DFT results

crystal & space group & system & method & remark & result & experimental value \\
\hline
ThOS & No. 129 & - & r²SCAN & - & Wulff-averaged surface energy 0.89 J m-2; dominant facet family's share of the equilibrium crystal shape (ECS) area 41 %; flatness of the equilibrium crystal shape 1.82; elongation of the Wulff polyhedron 1; Wulff shape sphericity Ψ 0.88; formation energy E$_{f}$ of 5 nm NPs -3.222 eV per atom & - \\
BaAu & No. 225 & - & GGA-PBE & - & cell volume per atom 37.6 Å^3/atom & BaAu (Pnma): volume = 32.83 Å³/atom (diffraction) \\
Cs$_{2}$ICl & No. 225 & - & r2SCAN+rVV10 & - & theoretical density 4.32 g/cm3; energy relative to the most stable decomposition products 50 meV atom⁻¹; energy of cohesion 3.10 eV per atom & - \\
DyNiGe$_{2}$(131) & No. 63 & no spin & r²SCAN & - & surface formation energy 1.09 J m-2 & - \\
3R-CuGaO$_{2}$ & - & - & r2SCAN+rVV10 & - & calculated band-gap energy 1.28 eV & band gap = 2.55 eV (powder, optical absorption) \\
BaSrNi$_{2}$O$_{6}$ & No. 187 & - & r2SCAN+U & - & ΔE$_{f}$ -1.85 eV per atom & - \\
RhCuGa$_{2}$ & No. 67 & - & r²SCAN & - & theoretical density 9.46 g/cm3; energy relative to the most stable decomposition products -17 meV atom⁻¹; energy of cohesion 4.23 eV per atom; density of states at the Fermi level 0.11 per eV per atom & - \\
Ac$_{8}$(AsO$_{3}$)$_{7}$(AsO$_{4}$) & No. 1 & start: r²SCAN & GW (G0W0@r2SCAN) & - & calculated band-gap energy 5.80 eV & - \\
GeO$_{2}$ doped to 10^17.5 cm⁻³ with aluminum, grown at 800 °C in 10^0 bar of hydrogen with the anion chemical potential a fraction 1 of the way from the anion-poor to the anion-rich limit, and subsequently annealed at 750 °C & - & - & VASP (PBEsol with hybrid band edges) & hydrogen from H2 or its compound with the anion, whichever gives it the lower chemical potential & acceptor depth 0.313 eV & - \\
Li2MgSi & F-43m & no spin & r²SCAN & - & ΔE$_{f}$ -0.26 eV per atom & - \\
CuAlGeSe$_{4}$ & No. 82 & - & HSE & - & calculated smallest direct gap 1.45 eV & - \\
Hf$_{3}$Rh$_{4}$Cd$_{2}$ & No. 139 & - & r2SCAN+rVV10 & - & ΔE$_{f}$ -0.74 eV per atom & - \\